Calculated properties

| Compound | Symmetry | Case | experiment | Theory | Remark | Calculated smallest direct gap [eV] |
|---|---|---|---|---|---|---|
| In4Te2SeS | P3m1 | -0.5% uniaxial strain along [11-20] | - | HSE06 | doubtful: the step to a band edge, which was taken from another method's bands, may not hold here | 0.633 |
| GeTeO4 | Cmmm | in the SnTeO4 lattice | - | PBE0@PBE | - | 2.771 |
| cubic aluminum trifluoride | - | initialized in Pm-3m symmetry | AlF3 (R-3c): band gap 11.0 eV (approximate value) | GW (G0W0@PBEsol) | - | 13.06 |
| In4AlBP6 | P3m1 | - | - | r²SCAN0 | - | 0.972 |
| beta-gallia | C2/m | biaxially strained by +1% in the (100) plane | unstrained Ga2O3 (β, monoclinic, C2/m): smallest direct gap 4.76 eV | PBE+D3(BJ) | - | 2.187 |
| GeO2 | P-3m1 | - | GeO2 (rutile, P42/mnm): band gap 4.68 eV | GW (G0W0@LDA) | - | 5.300 |
| MgSnO2 | P4/nmm | - | - | LDA (VWN) | - | 1.751 |
| rock-salt aluminum nitride | - | - | AlN (F-43m): smallest direct gap 5.93 eV (film, spectroscopic ellipsometry) | GW (G0W0@PBE) | - | 7.441 |